Computed values

MnBi2Se4 (No. 2) by DFT (r2SCAN) (remark: not the ground state) => maximum local spin moment 4.323 μB [expt.: MnBi2Se4 (C2/m): ordered moment 3.45 μB (single crystal, for Mn, 4.2 K, single-crystal neutron diffraction)]
NaFeO2 (C2/m) by DFT (r2SCAN) => maximum local spin moment 4.023 μB [expt.: NaFeO2 (β, Pna21): ordered moment 4.2 μB (for Fe, 290 K)]
Ge2WCrTe6 (No. 146) by PBE+D3(BJ) => maximum local spin moment 2.828 μB
Gd2O3 (Ia-3) by DFT (r2SCAN) => maximum local spin moment 6.867 μB
Hf2TiVO8 (P1), neutral Hf vacancy (site 1 of 2), 36-atom cell by DFT (r2SCAN) (remark: doubtful) => maximum local spin moment 0.714 μB
CdCl2-type NiI2 (No. 166), two-dimensional structure, layer count 2 by PBE+D3(BJ) (remark: not the ground state) => maximum local spin moment 1.229 μB
Fe2O3 (No. 167) by hybrid DFT (HSE06) => maximum local spin moment 0.892 μB [expt.: Fe2O3 (α, corundum, R-3c): ordered moment 5 μB (for Fe)]
MnZnBr4 (No. 10), two-dimensional structure, number of layers: 1 by hybrid DFT (HSE06) => maximum local spin moment 4.542 μB
ReAg2Cl6 (No. 148), two-dimensional structure, number of layers: 1 by HSE06@PBE => maximum local spin moment 2.165 μB
tetragonal GeO2, point defect N(O), on 1 of 16 sublattice sites by DFT (PBE) (remark: doubtful) => maximum local spin moment 0.625 μB
Gd4Lu3ScO12 (No. 2) by hybrid DFT (HSE06) => maximum local spin moment 6.864 μB
TiRuO4(010) (No. 65), 6.6 Å slab by DFT (r2SCAN) => maximum local spin moment 0.997 μB, mean density of states in a window of roughly ±0.2 eV centred on EF 0.069 states/eV per atom, spin polarization around the Fermi energy -92.83 %
Mn2V2O7 (No. 12) by r2SCAN+rVV10 => maximum local spin moment 3.828 μB [expt.: Mn2V2O7 (alpha, triclinic, P-1): ordered moment 5.19 μB (single crystal, for Mn, 4 K, single-crystal neutron diffraction refinement)]
Li2MnSiO4 (No. 42) by rSCAN => maximum local spin moment 4.444 μB
rock-salt CsCl (No. 225), point defect Te(Cl), on 1 of 16 sublattice sites by DFT (PBE) (remark: doubtful) => maximum local spin moment 0.424 μB
CrCl3, two-dimensional structure by MS2 => maximum local spin moment 2.695 μB
CrSiTe3 (No. 148) by LDA (VWN) => maximum local spin moment 3.104 μB [expt.: ordered moment 2.86 μB (layered rhombohedral, single crystal, for Cr, 2 K, dc magnetization)]
NaFeAs (P4/nmm) by TPSS => maximum local spin moment 1.964 μB [expt.: ordered moment 0.1 μB (for Fe, roughly, in the orthorhombic phase that forms on cooling)]
MoTaV2O8 (No. 8) by DFT (r2SCAN) => maximum local spin moment 1.493 μB
CsVBr3 (No. 194) by DFT (LDA) (remark: not the ground state) => maximum local spin moment 3.083 μB [expt.: ordered moment 1.87 μB (for V, neutron diffraction)]
α-Li3N, neutral point defect V(Li) (2-fold site), 32 atoms/cell by DFT (r2SCAN) => maximum local spin moment 0.346 μB
MgCoF4(010) (No. 65), 6.6 Å slab by DFT (PBEsol) => maximum local spin moment 2.609 μB
GdRuPdSi2(100) (No. 119), 4.1 Å slab by DFT (r2SCAN) => maximum local spin moment 7.041 μB
Ba2LaNbO6 (C2/m), F substituting for O (4-fold site), 16.7% F by DFT (PBE) (remark: doubtful) => maximum local spin moment 0.376 μB
LiCrPBr(11-20) (No. 156), 5.3 Å slab by DFT (PBE) => maximum local spin moment 3.747 μB
BC8, two-dimensional structure, two solute atoms far from each other by RPBE => maximum local spin moment 0.003 μB
C, point defect P(C) in a sheet, on 1 of 32 sublattice sites by DFT (PBE) (remark: doubtful: the result may have an error that comes from the set-up or the analysis) => maximum local spin moment 0.057 μB
CrF2 (No. 14), biaxially strained by -1.2% in the (100) plane by vdW-DF => maximum local spin moment 3.752 μB [expt.: unstrained CrF2 (distorted rutile, P21/c): ordered moment 4 μB (for Cr)]
CdI2-type CoO2, two-dimensional structure, layer count 2 by LDA+U => maximum local spin moment 1.060 μB
tetragonal rutile VO2 by HSE06+D3(BJ)-ATM => maximum local spin moment 0.826 μB
WHfMoReSe8 (Pmm2) by DFT (LDA) (remark: doubtful) => maximum local spin moment 0.002 μB
MoVS3Te (Pm) by DFT (r2SCAN) => maximum local spin moment 0.727 μB